When zinc hafnium oxide (ZnHfO<sub>3</sub>) in R3c (keeping the ZnTiO<sub>3</sub> lattice) is calculated with DFT-HSE06, the computed band gap is 6.10 eV.

We ran DFT-HSE06 on indium monosulfide in Pnnm (-1.6% (001) biaxial strain) (remark: doubtful: the result may owe much to the strain of another method's geometry) and found that its computed band gap is 2.27 eV. In experiments on unstrained InS (orthorhombic, Pnnm), the band gap is 1.9 eV.

When francium cesium titanium chloride (FrCsTiCl<sub>6</sub>) in F-43m is calculated with DD-r²SCANH, the computed band gap is 5.37 eV.

We ran DFT-HSE06 on intermetallic Ta<sub>2</sub>WZn in P4/mmm and found that its computed band gap is 0.00 eV.

We ran DFT-HSE06 on intermetallic Sc<sub>3</sub>AgAl<sub>2</sub> in P4/mmm (keeping the Sc<sub>3</sub>CuAl<sub>2</sub> lattice) and found that its computed band gap is 0.00 eV.

When CuAgZnSnSe4 in I-4 is calculated with DFT-PBEsol, the computed band gap is 0.00 eV. Measurements on CuAgZnSnSe4 (alloy, I-4) find a band gap of 1.12 eV (film).

We ran DFT-PBEsol on CuSc2O in R3m and found that its computed band gap is 0.00 eV.

We ran WC on intermetallic IrSn<sub>2</sub> in Fm-3m and found that its computed band gap is 0.00 eV. Measurements on it find a band gap of 0 eV (a metal, no gap).

When Co2PdPt in P4/mmm is calculated with OFR2, the computed band gap is 0.00 eV.

When ilmenite nickel titanate (uniaxial strain ε = -1% along [0001]) is calculated with DFT-r2SCAN (remark: not the ground state), the computed band gap is 2.16 eV.

We ran DFT-HSE06 on calcium cobalt silicide (CaCo<sub>2</sub>Si<sub>2</sub>) in I4/mmm (+2.4% (001) biaxial strain) and found that its computed band gap is 0.00 eV.

We ran DFT-HSE06 on B-tantalum pentoxide (-1% (001) biaxial strain) and found that its computed band gap is 4.79 eV. When unstrained Ta2O5 (phase not stated) is measured, the band gap is 4.2 eV (300 K).